Crystal  Symmetry  System  Functional  Remark  Calculated Eg [eV]  observed
Br4Cd3F2  I4/mmm  under 3 GPa  GLLB-SC  -  3.5  -
C6Si5Ta  P3m1  -  RPBE  -  0.0  -
GeSb2Se4  -  sheet, -0.8% biaxial strain in its plane  vdW-DF-cx  -  0.2  -
GeRu2Si  P21  +0.5% biaxial strain parallel to (001)  rev-vdW-DF2  doubtful: the gap is so narrow that the bands may be crossed or inverted  0.1  unstrained RuSi0.5Ge0.5 (alloy, P213): band gap 0.2 eV (electrical transport)
TiW  Cmmm  +1.2% shear strain between [010] and [100]  DFT (PBEsol)  -  0.0  -
LuN2Y  P-6m2  under 5 GPa  PW91+U  -  0.7  -
ZrSiO4  F-43m  -  HSEsol  -  6.5  ZrSiO4 (phase not stated): band gap 6.5 eV
HfN5Ti4  R-3m  +0.75% uniaxial strain parallel to [11-20]  DFT (PBE)  -  0.0  -
C4Hf3NSc2  R3m  -  PW91  -  0.0  -
CGe2OS  Cc  +0.75% biaxial strain parallel to (001)  DFT (PBEsol)  -  1.5  -
Al2Cu9Ru  P-3m1  under 10 GPa  DFT (LDA)  -  0.0  -
HgZnS2  Cm  -  HSE06@PBE  -  1.5  -
hexagonal diamond Si  P63/mmc  -  HSE03  -  0.9  band gap 1.2 eV (4-layer polytype, optical transmission)
SnMoS4  P3m1  at 8 GPa  DFT (LDA)  -  0.0  -
GeLi2S4Sr  I-42m  -1.6% biaxial strain parallel to (001)  GLLB-SC  -  3.6  unstrained GeLi2S4Sr (I-42m): optical gap 3.75 eV (at an unstated temperature, from the absorption edge)
Li2MnO8V3  R3m  -  RPBE  -  0.3  -
S3Sb2  -  two-dimensional structure, -2% in-plane uniaxial strain perpendicular to the shortest lattice vector  DFT (r2SCAN)  -  1.4  -
H4Na2Pt  I4/mmm  +3% biaxial strain parallel to (100)  GLLB-SC  -  5.2  -
HfZrNb2O8  Cm  -  DFT (PBEsol)  doubtful: this method may have relaxed the cell to another structure than the given one  0.0  -
BaO3Ti  Amm2  -2% biaxial strain parallel to (100)  DFT (PBE)  -  1.9  unstrained BaO3Ti (P4mm): band gap 3.25 eV
H4K2Pt  I4/mmm  -1.6% uniaxial strain parallel to [100]  HSE06@PBE  -  3.8  -
2H-CuGaO2  P63/mmc  -  GW (G₀W₀@PBE)  -  2.1  CuGaO2 (phase not stated): optical gap 3.6 eV (direct absorption edge, at F and L points)
Mo3Te8W  Pmm2  -  PBE0@PBE  -  1.8  -
δ-TiH2  Fm-3m  at 3 GPa  DFT (r2SCAN)  -  0.0  TiH2 (Fm-3m) at ambient pressure: band gap 0 eV (metallic, no gap)